{"formula": "YbMo6S8", "sg": "R-3", "xc": "r2SCAN meta-GGA", "mass per unit volume [g/cm3]": 6.06, "decomposition energy ΔEd (compound minus competing phases) [meV atom⁻¹]": -27, "energy of cohesion [eV per atom]": 5.00, "total density of states (TDOS) at EF [per eV per atom]": 0.79}
{"formula": "WZn2CdN4", "sg": "Pmn21", "xc": "r2SCAN meta-GGA", "theoretical VBM–CBM gap [eV]": 2.26}
{"formula": "HgMg2Se3", "sg": "Cc", "xc": "r2SCAN+rVV10", "mass per unit volume [g/cm3]": 4.99, "decomposition energy ΔEd (compound minus competing phases) [meV atom⁻¹]": 33, "energy of cohesion [eV per atom]": 3.11}
{"formula": "Sn7Ti3O20", "sg": "Cmmm", "xc": "r2SCAN meta-GGA", "mass per unit volume [g/cm3]": 6.18, "decomposition energy ΔEd (compound minus competing phases) [meV atom⁻¹]": 30, "energy of cohesion [eV per atom]": 5.37}
{"formula": "Al2CaO4", "sg": "P21/c", "xc": "r2SCAN meta-GGA", "Λ at κ_cum/κL = 0.5 (r2SCAN phonon BTE, 300 K) [nm]": 16.5, "4-phonon to total scattering rate ratio for heat-carrying modes (phonon BTE, r2SCAN, 300 K) [%]": 10.1, "κL along the highest-κ direction at 300 K (r2SCAN, BTE) [W/m-K]": 2.95}
{"formula": "α2-AlTi3", "xc": "r2SCAN meta-GGA", "rigidity modulus [GPa]": 65, "Young's modulus E [GPa]": 166, "experimental value": "shear modulus = 59 GPa, Young's modulus = 145 GPa (polycrystal, 298 K, stoichiometric binary)"}
{"formula": "Mg6NO10H7F4", "sg": "P21", "xc": "r2SCAN+rVV10", "ΔEf [eV per atom]": -2.16}
{"formula": "SnAl2Ga3KP6", "sg": "R3m", "xc": "HSE06 hybrid DFT", "ΔEf [eV per atom]": -0.51}
{"formula": "V3Ni2BiAg2O12", "sg": "I41/acd", "xc": "r2SCAN+U", "remark": "the magnetic order is undecided", "magnetic moment [μ_B/atom]": 0.00}
{"formula": "Sn2BaO5", "sg": "Pbam", "xc": "HSE06 hybrid DFT", "volume [Å³ per atom]": 14.9}
{"formula": "cubic Mg2Ge", "xc": "r2SCAN meta-GGA", "mass per unit volume [g/cm3]": 3.12, "decomposition energy ΔEd (compound minus competing phases) [meV atom⁻¹]": -101, "energy of cohesion [eV per atom]": 2.79, "experimental value": "density = 3099 kg/m³ (antifluorite)"}
{"formula": "SbOF", "sg": "P212121", "xc": "r2SCAN+D4", "volume [Å³ per atom]": 17.1, "experimental value": "SbOF (Pnma): volume = 16.62 Å³/atom (diffraction)"}
{"formula": "(10-10)-oriented In17ScN18 surface", "sg": "R3m", "xc": "r2SCAN+rVV10", "surface energy per unit area [J m-2]": 1.65}
{"formula": "(100)-oriented Ga2PbTe4 surface", "sg": "I422", "xc": "r2SCAN+rVV10", "ionization potential [eV]": 5.81}
{"formula": "HgBi3Ba4O12", "sg": "R-3c", "xc": "r2SCAN+rVV10, for the best-conducting or the mean polarisation", "photon energy at which the interband ε2 reaches 1 for the best-conducting or the mean polarization [eV]": 0.90, "lowest plasmon energy (best-conducting or mean polarization) [eV]": 1.07}
{"formula": "Zn5HgSe3S3", "sg": "Pmm2", "xc": "r2SCAN meta-GGA", "bulk modulus K [GPa]": 67}
{"formula": "(1-10)-oriented Ga2OCl4 surface", "sg": "P-1", "xc": "r2SCAN+rVV10", "surface energy per unit area [J m-2]": 0.12}
{"formula": "MoVLaSrO6", "sg": "P21", "xc": "r2SCAN meta-GGA", "magnetic moment [μ_B/atom]": 0.00}
{"formula": "Ta5Sb4", "sg": "I4/m", "case": "(110) surface", "xc": "r2SCAN meta-GGA", "workfunction [eV]": 4.04}
{"formula": "Nb6Mg2YbO11", "sg": "P-3m1", "xc": "r2SCAN meta-GGA", "volume [Å³ per atom]": 12.3}
{"formula": "NiAs-type MgPo", "sg": "P63/mmc", "xc": "AMSET without the carriers' screening of phonons (r2SCAN's bands fitted to HSE06's, with spin-orbit coupling)", "fraction of electron scattering due to polar phonons in the pure crystal at 900 K [%]": 97, "best-to-worst-axis S²σ ratio at 900 K from AMSET, at the electron concentration that maximizes the best-axis S²σ": 1.4, "n-type PF_max at 900 K (AMSET, best axis) [μW/(cm K²)]": 19.5, "σ (AMSET, ne = 10¹⁹ cm⁻³, T = 900 K) [S/cm]": 146, "electron drift mobility μ computed using AMSET at a carrier density of 10¹⁹ cm⁻³ and 900 K [cm² V⁻¹ s⁻¹]": 45}
{"formula": "Al2MgO4 spinel", "xc": "DD-RSH-CAM", "theoretical DD-RSH-CAM minimum direct gap minus fundamental gap [eV]": 0.00}
{"formula": "P2O5", "sg": "C2/c", "xc": "r2SCAN meta-GGA", "bulk modulus K [GPa]": 72, "experimental value": "P2O5 (amorphous): bulk modulus = 24.8 GPa (293 K)"}
{"formula": "NiAs-type IrSn", "sg": "P63/mmc", "xc": "r2SCAN, with independent particles", "extinction coefficient k of the film at 193 nm": 2.48, "film refractive index at 193 nm": 1.65, "thickness for OD 3 at 193 nm [nm]": 43}